DFT results

DFT-r2SCAN predicts that F6ScTl3 (No. 167) has a mass per unit volume of 6.38 g/cm³, a decomposition energy (negative if stable) of 18 meV per atom and an atomization energy per atom of 4.40 eV atom⁻¹. DFT-PBEsol gives Hg6Si2Sm7 (No. 10) a ΔE(f → empty bands) in the Hubbard-I limit of 5.4 eV. r2SCAN, for the best-conducting or the mean polarisation predicts that AlAuLa (No. 44) (wavelength: 633, thickness: 10) has an E_pl of the lowest plasmon mode (best-conducting or average polarization) of 12.31 eV. Experiment gives MgS (Fm-3m) a density of 2.68 g/cm³ (pycnometry) and a cohesive energy of 4 eV per atom (from formation heats). DFT-r2SCAN gives MgS (No. 194) a mass per unit volume of 2.22 g/cm³, a decomposition energy (negative if stable) of 48 meV per atom and an atomization energy per atom of 3.96 eV atom⁻¹. DFT-PBE gives Al4PtSi2Sr (No. 123) an atomic volume of 19 Å³/atom. r2SCAN+U gives Be2CrF7 (No. 74) an atomic volume of 23 Å³/atom. As measured, MnTe (P63/mmc) has a volume of 25.70 Å³/atom (300 K, diffraction). DFT-r2SCAN gives wurtzite MnTe (P63mc) an atomic volume of 32 Å³/atom. DFT-r2SCAN predicts that Rb3CuC4 (P63/mmc) has an ε_elec from r2SCAN of 2.85. In the lab, CaO3Zr (Pnma) shows a formation enthalpy of -1767 kJ/mol (298 K, Kubaschewski's thermochemical tables). DFT-HSE06 predicts that orthorhombic CaO3Zr has a ΔH_f of -3.4 eV atom⁻¹. Measurements on Lu2O7Si2 (C2/m) find an optical gap of 7.15 eV (10 K, exciton peak in synchrotron VUV luminescence excitation). G0W0@r2SCAN gives thortveitite-type Lu2O7Si2 a smallest direct energy gap from single-shot GW with r²SCAN orbitals and eigenvalues of 7.60 eV and a r2SCAN-based G0W0 direct–fundamental gap difference of 0.00 eV. DFT-r2SCAN predicts that CCuNb2 MAX phase has a magnetic moment per atom of 0.0 μB/atom. Measurements on I (I2 molecular solid, Cmce) find a density of 4.93 g/cm³ (298 K). Measurements on I (orthorhombic, Cmce) find a cohesive energy of 1.11 eV per atom. DFT-PBE gives I (No. 152) a mass per unit volume of 4.41 g/cm³, a decomposition energy (negative if stable) of 113 meV per atom, an atomization energy per atom of 1.21 eV atom⁻¹ and a N(E_F) of 1.09 per eV per atom. r2SCAN+rVV10 gives Br3CsSi (No. 31) an atomic volume of 37 Å³/atom. DFT-r2SCAN gives Fe3O7Tl5 (No. 1) an atomic volume of 20 Å³/atom. DFT-r2SCAN predicts that F3RuS (No. 9) has a ΔH_f of -1.4 eV atom⁻¹. DFT-PBE predicts that Au2Lu7Te2 (No. 44) has a mass per unit volume of 10.70 g/cm³, a decomposition energy (negative if stable) of 7 meV per atom, an atomization energy per atom of 4.42 eV atom⁻¹ and a N(E_F) of 0.76 per eV per atom. Experimentally, C4H4O4Br2 (C2/c) has a volume of 13.24 Å³/atom (298 K, diffraction). r2SCAN+D4 predicts that C4H4O4Br2 (No. 15) has an atomic volume of 12 Å³/atom. HSE06+D3 gives BiLaO2Se (No. 63) a magnetic moment per atom of 0.0 μB/atom. DFT-PBEsol gives Li3O9Ti4 (No. 12) a ΔH_f of -2.9 eV atom⁻¹. Measurements on BaC2CaO6 (P21) find a volume of 13.45 Å³/atom (diffraction). DFT-r2SCAN predicts that BaC2CaO6 (No. 188) has an atomic volume of 14 Å³/atom. r2SCAN+rVV10 predicts that CaK2Sn (No. 225) has a magnetic moment per atom of 0.0 μB/atom. DFT-r2SCAN gives F7Ti2Tl (No. 139) a highest zone-centre vibrational wavenumber excluding the longitudinal-optical (LO) shift of 757 cm^-1. Experimentally, Co9S8 (Fm-3m) has a volume of 14.39 Å³/atom (diffraction). DFT-PBE gives Co9S8 (Fm-3m) an atomic volume of 14 Å³/atom. r2SCAN+rVV10 predicts that NiOBr (Pmmn) has a largest site-resolved magnetic moment of 0.98 Bohr magnetons, a μ_0M of 0.24 T, a spin polarization ratio at the Fermi energy (absolute value) of 99 % and an E(lowest non-FM order) − E(FM) of 6 meV per magnetic atom.